First-principles data

DFT-HSE06 predicts that the (001) surface of alpha-AgVO3 [C2/c] (10.6 Å film) has a calculated bandgap of 3.39 eV.
r2SCAN+D3(BJ) predicts that LaAuSTe [R-3m] has an enthalpy of formation of -1.43 eV/atom.
DFT-r2SCAN gives intermetallic TiAuCu$_2$ [Fm-3m] a bulk modulus B of 168 GPa.
DFT-r2SCAN predicts that F substituting for N in Nb8N [P42/mnm] (1 in 4) has a cell length a of 9.611 Å, a lattice parameter c of 3.278 Å, a mean distance between the dopant and its 6 nearest neighbours of 2.303 Å and a lattice volume change on a per-atom basis of 0.625 %.
r2SCAN+SOC gives the (100) surface of TaMo [P4/nmm] (6.4 Å film) (remark: doubtful: it includes the strain energy of another functional's geometry) an E$_{surf}$ of 3.53 J/m².
optB88-vdW predicts that Ga substituting for Mg (6-fold site) in Mg2Mo3O8 [P63mc] (1 in 4) (remark: doubtful: it includes the strain energy of another functional's geometry) has a substitution energy E$_{sub}$ of 2.69 eV.
HISS predicts that the (100) surface of Ta4W4Mo3 [C2/m] (14.3 Å film) has a work function Φ of 3.83 eV.
DFT-PBEsol predicts that the neutral point defect $\mathrm{Ge_{i}}$ in ordered Ge$_{0.6}$Si$_{0.4}$ [Imm2] (supercell size: 30 atoms, chemical potential limit: Ge-rich) (remark: doubtful) has an E$_{form}$ of 3.45 eV.
DFT-r2SCAN gives a neutral Ni vacancy (site 3 of 4) in Ni9InSn2 [P4/mmm] (48-atom cell) a N(E) within ~0.4 eV of E$_F$ of 0.733 states/eV per atom, a spin polarization near the Fermi level of -29.95 % and a maximum local spin moment of 0.355 μB.
HISS predicts that intermetallic AuCuAg$_2$ [P4/mmm] has a N(E) within ~0.4 eV of E$_F$ of 0.221 states/eV per atom.
DFT-r2SCAN predicts that Li substituting for Ag (14-fold site) in La4PdAg3 [P4/mmm] (1 in 12) has a cell length a of 3.770 Å, a lattice parameter c of 15.20 Å, a mean distance between the dopant and its 14 nearest neighbours of 3.502 Å and a lattice volume change on a per-atom basis of 0.238 %.
r2SCAN+D3(BJ) gives the neutral point defect $\mathrm{V_{Se}}$ in α-Bi$_2$SeO$_5$ (32-atom supercell, elemental reference states) an E$_{form}$ of 6.48 eV.
mBEEF predicts that ScZn2 [P6/mmm] has a N(E) within ~0.4 eV of E$_F$ of 0.624 states/eV per atom.
HSE06+BSE gives wurtzite beryllium selenide a reflectance R at λ = 589 nm of 19.69 % and a RI at 589 nm of 2.595.
MACE-MPA-0 (machine-learned potential) predicts that the point defect $\mathrm{Na_{Ge}}$ in scandium germanide Sc$_5$Ge$_3$ [P6$_3$/mcm] (1-in-12 replacement) has a substitution energy E$_{sub}$ of 4.10 eV.
HSEsol gives Cr3Si-type Mo$_3$Al a N(E) within ~0.4 eV of E$_F$ of 0.354 states/eV per atom.
r2SCAN+D3(BJ) gives Ir substituting for Te (6-fold site) in β-As2Te3 [R-3m] (1 in 21) (remark: doubtful) a substitution energy E$_{sub}$ of 1.01 eV.
DFT-PBEsol gives Cu$_2$GeSTe$_2$ [Imm2] a N(E) within ~0.2 eV of E$_F$ of 0.262 states/eV per atom, a G$_{VRH}$ of 23.62 GPa, an E$_{VRH}$ of 63.10 GPa, a Poisson's ratio (Voigt–Reuss–Hill average) of 0.336, a longitudinal sound speed in the polycrystalline material of 4.056 km s⁻¹ and a shear sound speed (polycrystalline) of 2.016 km s⁻¹.
DFT-PBEsol gives a (11-20) slab of ordered Mg$_{0.25}$Zn$_{0.75}$S$_{0.25}$Se$_{0.75}$ [P3m1] (9.9 Å thick film) a calculated E$_g$^dir of 2.222 eV.
DFT-r2SCAN predicts that the point defect $\mathrm{B_{Ge}}$ (site 2 of 8) in ordered GeS$_{0.375}$Se$_{0.125}$Te$_{0.5}$ [P1] (1-in-16 replacement) has a net magnetic moment of the simulation cell (spin only) of 1 μB and a maximum local spin moment of 0.308 μB.
DFT-PBEsol predicts that a neutral Y vacancy in Ca5Y3S8 [R-3m] (32-atom cell) has a N(E) within ~0.4 eV of E$_F$ of 0.196 states/eV per atom.
CAM-B3LYP predicts that the point defect $\mathrm{Pd_{In}}$ in wurtzite indium arsenide [P6$_3$mc] (Pd doping level: 5.56%) (remark: doubtful) has a calculated largest gap near E$_F$ of 1.624 eV, a calculated HOMO-LUMO gap of 1.624 eV, a net magnetic moment of the simulation cell (spin only) of 1 μB and a maximum local spin moment of 0.048 μB. In the lab, InAs (wurtzite, P63mc) shows a band gap of 0.48 eV (nanostructure, 10 K, polarized photocurrent spectroscopy).
DFT-r2SCAN predicts that the point defect $\mathrm{Cu_{Fe}}$ in barium calcium iron oxide Ba$_3$CaFe$_2$O$_9$ [P-3m1] (1-in-6 replacement) has a cell length a of 5.682 Å, a lattice parameter c of 7.056 Å, a mean distance between the dopant and its 6 nearest neighbours of 1.934 Å and a lattice volume change on a per-atom basis of 0.243 %.
DFT-r2SCAN predicts that the point defect $\mathrm{Cl_{S}}$ in ordered InTe$_{0.4}$Se$_{0.4}$S$_{0.2}$ [R3m] (1-in-4 replacement) has a N(E) within ~0.4 eV of E$_F$ of 0.341 states/eV per atom.